Simulation summary

Within DFT-PBE, Sr5O2F6 (Cm) (no spin) is found to have a crystal density of 3.75 g/cc and a cohesive energy (E_coh) of 5.10 eV/atom. Within DFT-HSE06, tetradymite-type Bi2Te2Se is found to have a computed min. direct gap of 0.76 eV. In the lab, it shows a band gap of 0.28 eV (kawazulite, rhombohedral tetradymite-type, 295 K, infrared transmission). Within the learned potential PET-OMATPES, at its own relaxed structure and not DFT's, monoclinic CoS4 (P2/c) is found to have a relaxed volume (MLIP only) of 18.50 Å³ per atom, an energy of formation from structural optimisation using only a machine-learning force field of -0.181 eV/atom and an E_hull (ML potential only, no DFT relaxation) of 92 meV atom⁻¹. Within r2SCAN+U, tetragonal VTaSr2O6 (P4/mbm) is found to have an average volume per atom of 12.4 Å³ per atom. Cs9Mn5F24 (P4/mmm) was studied in r2SCAN+U (remark: the magnetic order is undecided), where its net magnetic moment μ equals 0.11 μB per atom. Within r2SCAN+rVV10, monoclinic CuLiO2 (C2/m) is found to have a rigidity modulus of 52 GPa and a Young's modulus of 132 GPa. monoclinic FrIF (P21/c) was studied in r2SCAN+rVV10, where its average volume per atom equals 34.4 Å³ per atom. Within DFT-PBEsol, tetragonal AcLuO3 (I4/mcm) is found to have a formation energy per atom of -3.46 eV/atom. Within r2SCAN+U, Co5O8 (C2) is found to have a largest atomic magnetic moment of 2.45 μB, a J_s of 0.00 T and a FM stabilisation energy against the most favourable competing order of -7 meV per magnetic atom. triclinic GaTl3Na2O4 (P1) was studied in DFT-r2SCAN, where its crystal density equals 6.85 g/cc and its cohesive energy (E_coh) equals 3.53 eV/atom. rhombohedral RhSi3P3 (R3m) was studied in DFT-HSE06, where its computed band-gap energy equals 1.06 eV. trigonal CaSr2 (P-3m1) was studied in anisotropic Eliashberg theory in PBEsol, where its T_c obtained by solving the anisotropic Eliashberg equations equals 0.0 K. Within r2SCAN+U, rhombohedral Ni2YLaO6 (R3) is found to have a computed min. direct gap of 0.47 eV. Within DFT-HSE06, rhombohedral calcium metatantalate (R32) is found to have a computed min. direct gap of 4.15 eV. beta-iron monoboride (Pnma) was studied in DFT-r2SCAN, where its formation energy per atom equals -0.24 eV/atom. In the lab, it shows a formation enthalpy of -70 kJ/mol (approximate value). monoclinic CrSeF (Cm) was studied in DFT-PBE, where its crystal density equals 4.70 g/cc and its cohesive energy (E_coh) equals 3.90 eV/atom.